DFT results

## tetragonal tungstia [P4/ncc, #130]
PET-OMat-S (machine-learned potential) results
volume: 14 Å³/atom
measured: volume 13.74 Å³/atom (diffraction)